In experiments on AlRh (Pm-3m), the formation enthalpy is -212.7 kJ/mol (powder, direct synthesis calorimetry).
Task: estimate the DFT (PBE) result for CsCl-type AlRh.
Answer: heat of formation -1.1 eV atom⁻¹

In the lab, Ge2Na2Se6Zn (I4/mcm) shows a = 7.757, c = 18.734 Å (293 K, diffraction).
Q: What does vdW-DF2 give for Ge₂Na₂Se₆Zn (I4/mcm)?
A: The unit-cell edge length a is 8.085 Å and the c lattice constant is 19.693 Å.

Q: What does AM05 give for defect chalcopyrite Ga₂HgSe₄?
A: The heat of formation is -0.5 eV atom⁻¹.

Q: What does LAK give for B₂H₄O₄ (P2₁/c)?
A: The unit-cell edge length a is 7.319 Å, the lattice parameter b is 7.677 Å, the c lattice constant is 6.783 Å and the β is 113.84 deg.

Task: estimate the DFT (r2SCAN) result for hauerite (MnS₂) (remark: in its own antiferromagnetic order).
Answer: total magnetic moment per atom 0.0 μ_B/atom

Task: estimate the LAK result for α-PtTi.
Answer: heat of formation -1.0 eV atom⁻¹

Q: What does AM05 give for Cr₂O₄Si (Fddd) (remark: it relaxed far from the starting structure)?
A: The m_spin(Cr) is 1.49 μB.

Q: What does TASK give for RbPSe6 (Pca21) (on the r2SCAN+rVV10 structure)?
A: The computed direct band gap is 2.53 eV.

Measurements on Al20LaTi2 (Fd-3m) find a volume of 17.52 Å³/atom (298 K, diffraction).
Q: What does rVV10 give for Al₂₀LaTi₂ (Fd-3m)?
A: The V/N is 17 Å³/atom.

In the lab, GaNdO3 (Pnma) shows a = 3.851 Å (perovskite, pseudocubic one-formula cell, on the paper's own axes).
Q: What does hybrid DFT (HSE06) give for orthorhombic GaNdO₃?
A: The unit-cell edge length a is 5.533 Å, the lattice parameter b is 7.712 Å and the c lattice constant is 5.415 Å.

As measured, NiO6Ta2 (P42/mnm) has a = 4.7, c = 9.1 Å (trirutile).
Q: What does MS2 give for trirutile NiO₆Ta₂?
A: The unit-cell edge length a is 4.728 Å and the c lattice constant is 9.049 Å.

Measurements on Si2U (I41/amd) find a formation enthalpy of -129.7 kJ/mol (tetragonal, 298 K).
Q: What does r2SCAN+rVV10, corrected for spin-orbit coupling give for Si₂U (I4₁/amd)?
A: The heat of formation is -0.4 eV atom⁻¹.

Measurements on BiB3O6 (C2) find a = 7.116, b = 4.993, c = 6.508 Å (monoclinic, crystal structure from earlier work, on the paper's own axes).
Q: What does MS2 give for α-BiB3O6 (C2)?
A: The unit-cell edge length a is 6.984 Å, the lattice parameter b is 5.205 Å, the c lattice constant is 6.556 Å and the β is 105.36 deg.

Task: estimate the vdW-DF3-opt2 result for AuCl₃ (P2₁/c).
Answer: computed direct band gap 1.11 eV

Q: What does OFR2 give for Heusler Co₂FeSi?
A: The V/N is 11 Å³/atom.

Task: estimate the r2SCAN+D4 result for orthorhombic CuGeO3 (Pmma).
Answer: heat of formation -1.4 eV atom⁻¹

When FeLuO3 (Pnma) is measured, a = 5.215, b = 5.554, c = 7.564 Å (orthorhombic perovskite, Pbnm setting, powder XRD, on the paper's own axes).
Q: What does HSEsol give for orthorhombic FeLuO₃ (Pnma)?
A: The unit-cell edge length a is 5.508 Å, the lattice parameter b is 7.503 Å and the c lattice constant is 5.162 Å.

Q: What does LAK give for Ta4AlC3 (P63/mmc)?
A: The elastic tensor component C33 is 394 GPa, the elastic tensor component C44 is 184 GPa and the elastic tensor component C66 is 151 GPa.

Task: estimate the HSE06+D3 result for LiBaB9O15 (R-3c).
Answer: computed direct band gap 7.48 eV

Task: estimate the LAK result for PtAs2 (Pa-3).
Answer: elastic tensor component C33 300 GPa, elastic tensor component C44 74.6 GPa and elastic tensor component C66 74.6 GPa

Experimentally, GeS (Pnma) has a band gap of 1.8 eV (300 K).
Q: What does B3LYP give for orthorhombic GeS (Pnma)?
A: The computed band gap E_g is 2.6 eV.

In experiments on Ag2NbP2S8 (Pnma), the volume is 20.92 Å³/atom (diffraction).
Task: estimate the vdW-DF2 result for Ag₂NbP₂S₈ (Pnma).
Answer: V/N 24 Å³/atom

In experiments on FeGe (P213), the volume is 12.89 Å³/atom (diffraction).
Q: What does optB88-vdW give for B20 FeGe?
A: The V/N is 13 Å³/atom.

Q: What does DFT (r2SCAN) give for delafossite CrO₂Pd?
A: The cohesion energy is 5.00 eV atom⁻¹.